- As4 Ga1 In4 Sb1 (space group R3m): AM05 (remark: doubtful: it includes the strain energy of another functional's geometry) formation energy -0.2 eV per atom
- Au2 Rb2 Se4 Th1 (space group C2/m), constrained to the Rb2ThAu2Te4 lattice: DFT-HSE06 computed Eg (direct) 1.851 eV
- Mg5 O6 Zn1 (space group Amm2): DFT-r2SCAN lattice thermal conductivity at 300 K, averaged over x, y and z 29.04 W m⁻¹ K⁻¹, average κL at 300 K (isotopically pure) 30.10 W m⁻¹ K⁻¹
- GaS (space group R3m): PET-OMat-S+D3(BJ) (machine-learned potential) average volume per atom 21 Å³/atom; vs experiment: GaS (P63/mmc): volume = 21.57 Å³/atom (diffraction)
- O6 Sc1 Ta1 Zr1 (space group P42nm), ε_biax = +1.2% in the (001) plane: B1WC computed Eg (direct) 4.834 eV
- Ni1 Si1 Y1 (space group P63/mmc): DFT-PBEsol C33 106.8 GPa, C44 56.08 GPa, Poisson's ratio from the Hill-averaged bulk and shear moduli 0.335, polycrystalline longitudinal elastic wave velocity vl 5.505 km/s, shear sound speed (polycrystalline) 2.743 km/s, ΘD (elastic) 352.0 K
- Ca1 F1 Pt1 (space group R-3m): DFT-PBEsol C44 11.74 GPa, Poisson's ratio from the Hill-averaged bulk and shear moduli 0.386, polycrystalline longitudinal elastic wave velocity vl 3.999 km/s, shear sound speed (polycrystalline) 1.725 km/s, ΘD (elastic) 219.5 K
- Bi4As2Se3 (space group P-3m1), -3% uniaxial strain along [1-100]: B3LYP computed band gap Eg 1.0 eV
- Be1 Hg2 Se5 Zn2 (space group I-4m2): DFT-HSE06 computed band gap Eg 1.3 eV
- Ag1 C2 Sb1 Ti4 (space group P-6m2): DFT-PBEsol room-temperature resistivity 32 μΩ·cm
- La4Au2Zn3Ag3 (space group Fmm2): SCAN+rVV10 density of electronic states g(E) within roughly 0.4 eV on either side of the Fermi level 0.660 states/eV per atom
- Mo3 N4 W1 (space group P-6m2), uniaxially strained by +0.8% along [11-20]: AM05 density of electronic states g(E) within roughly 0.2 eV on either side of the Fermi level 0.523 states/eV per atom
- In3AlSb4 (space group R3m): DFT-r2SCAN formation energy -0.2 eV per atom
- kesterite Cu2ZnSnSe4 (space group I-4), -3% uniaxial strain along [001]: DFT-r2SCAN average volume per atom 23 Å³/atom; vs experiment: unstrained Cu2ZnSnSe4 (I-42m): volume = 22.93 Å³/atom (diffraction)
- Na2 O6 Si1 Te1 (space group R3): ωB97X computed band gap Eg 10.3 eV
- chalcopyrite CuGaSe2, under 1 GPa: DFT-r2SCAN relative change in volume ΔV/V0 -1.359 %
- Mo2 Ni1 Rh3 (space group P-6m2): DFT-PBEsol computed band gap Eg 0.0 eV
- Ac1 Cs2 La1 S3 Te1 (space group Pm): SCAN+rVV10 formation energy -2.1 eV per atom
- As2 Cr1 (space group Pnnm): DFT-r2SCAN (remark: not the ground state; doubtful: it relaxed to a cell whose proportions differ from the given one's by over 8%; without LO-TO splitting) highest phonon wavenumber at q = 0 (without LO–TO splitting) 286 cm-1
- Hf2 Mo1 Pt1 (space group Fm-3m): DFT-HSE06 computed band gap Eg 0.0 eV
- C3 V4 (space group Cmmm): DFT-PBEsol frequency of the lowest Γ-point optical mode (negative values denote imaginary frequencies) 231.4 cm-1, electron-phonon mass enhancement parameter λ 0.437, electronic mean free path at T = 300 K 4.634 nm
- Au1 Ca2 Pd1 (space group P4/mmm): DFT-PBEsol B0 60 GPa
- HfSe3 (space group P21/m), +1.5% uniaxial strain along [010], other dimensions held: HISS computed Eg (direct) 1.811 eV
- Ba2 La1 O6 Ru1 (space group R-3), +2% [0001] uniaxial strain, lateral dimensions fixed: TASK (remark: not the ground state) largest local spin magnetic moment μ_spin 2.185 μ_B; vs experiment: unstrained Ba2 La1 O6 Ru1 (P-1): ordered moment = 1.96 μB (powder, for Ru, neutron diffraction)
- Cu1 Ge2 La2 Pd1 (space group P-6m2), under 3 GPa: DFT-HSE06 computed band gap Eg 0.0 eV
- solid hydrogen peroxide (HO), ε_biax = +0.8% in the (110) plane: rVV10 average volume per atom 8 Å³/atom; vs experiment: unstrained HO (P41212): volume = 8.24 Å³/atom (diffraction)
- Al1 Ga3 P4 (space group Amm2): r²SCAN+D3(BJ) average volume per atom 21 Å³/atom
- MgSeO (space group P213): DFT-r2SCAN volumetric mass density 4.444 g cm⁻³, average nearest-neighbor distance 1.979 Å, lattice constant a 5.628 Å, mean nearest-neighbour distance of O 1.891 Å, mean nearest-neighbour distance of Se 1.891 Å
- Ag1 Ti1 (space group P-3m1), (2,2) superlattice: DFT (LDA) density of electronic states g(E) within roughly 0.4 eV on either side of the Fermi level 0.908 states/eV per atom
- γ-InSe, -3% [1-100] uniaxial strain, lateral dimensions fixed: evGW@r²SCAN computed band gap Eg 1.8 eV; vs experiment: unstrained InSe (rhombohedral, R3m): band gap = 1.32 eV (indirect)
- Al1 As2 In3 N2 (space group R3m): DFT-PBEsol frequency of the lowest Γ-point optical mode (negative values denote imaginary frequencies) 39.26 cm-1
- AuBe5-type ZrNi5: EAM (force field) (remark: without LO-TO splitting) highest phonon wavenumber at q = 0 (without LO–TO splitting) 445 cm-1